First-principles data

crystal & symmetry & case & method & result & observed \\
\hline
AlNi4V & C2/m & - & DFT-r2SCAN & volume 11.2 Å³/atom & - \\
CoMoSi & Pnma & - & DFT-HSE06 & formation energy -0.29 eV/atom & - \\
TaB & P21/m & - & DFT-r2SCAN & volume 11.3 Å³/atom & TaB (Cmcm): volume 11.21 Å³/atom (diffraction) \\
Co6Ru & R-3 & (10-11) slab, 12.4 Å film & DFT-HSE06 & calculated band gap 0.00 eV & - \\